When S (Fddd) is measured, the volume is 25.52 Å³/atom (diffraction). At the rev-vdW-DF2 level, orthorhombic S (sulphur) (space group C2221) shows an atomic volume of 24.1 Å3/atom. At the PET-MAD-S 1.6 (machine-learned potential) level, tetragonal Zr5BN4 (space group I4/m) shows an atomic volume of 12.6 Å3/atom. At the MACE-MPA-0 (machine-learned potential) level, Sc4TlIn3Se8 (space group R-3m) shows an atomic volume of 26.1 Å3/atom. According to PBEsol, orthorhombic Fe3PtB4 (space group Imm2) has an atomic volume of 8.5 Å3/atom.